DFT results

Compound & Space group & Case & Theory & Atomic volume [Å³ per atom] & experimental value \\
\hline
LiZrIrSi & F$\bar{4}$3m & - & PBEsol & 14.6 & - \\
YP & Cmcm & - & r2SCAN & 22.5 & YP (Fm-3m): volume 22.57 Å³/atom (diffraction) \\
W2Ru3Ni & Cm & +1.2% biaxial strain in the (100) plane & optPBE-vdW & 14.6 & - \\
MgCdTe$_2$ & Amm2 & +1% uniaxial strain along [010] & SOGGA & 33.3 & - \\
Pb6SSe4Te & Cm & at 4.5 GPa & PET-OMat-S (machine-learned potential) & 27.9 & - \\
CuHg$_2$GaSe$_3$S & Cm & - & r2SCAN & 24.6 & - \\
Ca$_2$TiO$_4$ & I4/mmm & - & HSE06 & 12.4 & - \\
Cu6Ge & R-3m & at 6 GPa & GFN1-xTB (tight binding) & 13.5 & - \\